DFT results

Compound  Space group  lab value  Theory  Cell volume per atom [Å^3/atom]
ε-FeO₂H  -  volume 8.19 Å³/atom (diffraction)  r2SCAN+rVV10  8
CrLiTe₂  #164  -  r²SCAN  24
TlCs₃TeS  #31  -  GGA-PBE  46
TiNaKO₃  #15  -  r2SCAN+rVV10  14
Ti₂N  #162  Ti2N (I41/amd): volume 12.58 Å³/atom (diffraction)  r²SCAN  12
LiMoF4  P2/c  -  r2SCAN+U  12
BPS₃  #198  -  r2SCAN+rVV10  23
FeSc₆Sb  #11  -  GGA-PBE  23
Sc2NiGe  Amm2  -  GGA-PBE  18
RhCaGe  #129  -  r²SCAN  20
Ca4Au5Cd3  Pm  -  r²SCAN  23
MgNiSb  Pnma  -  r2SCAN+rVV10  18
Hf₄CuN₃  #166  -  r²SCAN  13
Lu₂Pb₂O₅  #11  -  HSE  16
Li4Zn3O5  I-4m2  -  GGA-PBE  10
KRh3O6  P-31m  -  r²SCAN  15